Computed values

We ran r2SCAN meta-GGA on Li1 Ni1 O2 [C2/m, no. 12] and found that its crystal density is 4.89 g/cm³, its ΔE vs. competing phases is 18 meV atom⁻¹, its cohesive energy of the solid is 4.52 eV atom⁻¹ and its DOS(EF) is 0.14 per eV per atom. Experimentally, Li1 Ni1 O2 (R-3m) has a density of 4.8 g/cm³.
When As2 Na8 Te1 [R-3m, no. 166] is calculated with r2SCAN meta-GGA, the formation energy is -0.70 eV atom⁻¹.
We ran r2SCAN+rVV10 on Ge1 Po7 Sb4 [P-3m1, no. 164] and found that its cell volume per atom is 33.5 A^3/atom.
When a (102)-oriented chalcopyrite-type ZnSnP2 surface is calculated with r2SCAN meta-GGA, the surface energy σ is 0.87 J m-2.
When ordered Ba0.5Ca0.5Te2 [P4/nbm, no. 125] is calculated with r2SCAN+rVV10, the formation energy is -1.33 eV atom⁻¹.
When (C4H6O4)(CH4ON2) [C2/c] is calculated with r2SCAN+rVV10, the formation energy is -0.68 eV atom⁻¹.
We ran r2SCAN meta-GGA on hexagonal CsMgCl3 and found that its computed energy band gap is 6.09 eV. Experiment gives CsMgCl3 (P63/mmc) a band gap of 8.5 eV.
We ran AFQMC on cohesion (with the RPA's size correction) on Ga2 Mg1 N4 Sn1 [I-42m, no. 121] and found that its AFQMC cohesive energy is 4.34 eV atom⁻¹ and its correlation fraction of the cohesive energy (E_coh^corr/E_coh) is 48.6 %.
When c-BN is calculated with r2SCAN meta-GGA, the crystal density is 3.50 g/cm³, the ΔE vs. competing phases is 59 meV atom⁻¹ and the cohesive energy of the solid is 6.81 eV atom⁻¹. When it is measured, the density is 3.48 g/cm³ (cubic, theoretical full density) and the cohesive energy is 6.5 eV per atom (cubic, corrected for zero-point energy).
When As1 Ba4 S2 [Cmcm, no. 63] (spin polarisation off) is calculated with r2SCAN meta-GGA, the bulk elastic modulus is 32 GPa.
When a (001)-oriented Au1 Sc2 surface [Pnma, no. 62] is calculated with r2SCAN meta-GGA, the surface energy σ is 1.51 J m-2.
We ran r2SCAN meta-GGA on Y2CSe [R-3m] and found that its formation energy is -1.41 eV atom⁻¹.
When a (111)-oriented Ir1 Sn2 surface [Fm-3m, no. 225] is calculated with r2SCAN meta-GGA, the E_vac − EF is 4.45 eV.
When Cr1 N2 Y1 [Pnma, no. 62] is calculated with r2SCAN meta-GGA, the maximum local moment m_max is 2.10 Bohr magnetons, the saturation magnetic polarisation Js is 0.00 T, the spin polarization ratio at the Fermi energy (absolute value) is 0.00 % and the ferromagnetic stabilization energy relative to the lowest competing magnetic order is -141 meV per magnetic atom.
We ran r2SCAN meta-GGA on LiCa2Si2 [P4/mbm] and found that its crystal density is 2.01 g/cm³, its ΔE vs. competing phases is 88 meV atom⁻¹, its cohesive energy of the solid is 3.45 eV atom⁻¹ and its DOS(EF) is 0.29 per eV per atom.
When Ca1 Sb2 Zn2 [P-3m1, no. 164] is calculated with HSE06 with spin-orbit coupling, the difference between the direct and fundamental band gaps (HSE06+SOC) is 0.00 eV and the HSE06 band gap reduction due to spin-orbit coupling is 0.25 eV.